DFT results

tetragonal BaWO4 / GGA-PBEsol (remark: without LO-TO splitting) / highest zone-center phonon: 920 cm⁻¹; vs experiment: highest zone-centre phonon 925 cm⁻¹ (spontaneous Raman)
Rb2LiLuF6 (No. 225) / LDA (remark: without LO-TO splitting) / highest zone-center phonon: 524 cm⁻¹
zinc-blende SiC, +0.75% shear strain between [110] and [001] / r²SCAN (remark: without LO-TO splitting) / highest zone-center phonon: 804 cm⁻¹; vs experiment: unstrained SiC (3C (zinc blende), F-43m): highest zone-centre phonon 797.5 cm⁻¹ (292 K, FTIR reflectance)
Ge4SSeTe2 (No. 166) / GGA-PBEsol (remark: without LO-TO splitting) / highest zone-center phonon: 210 cm⁻¹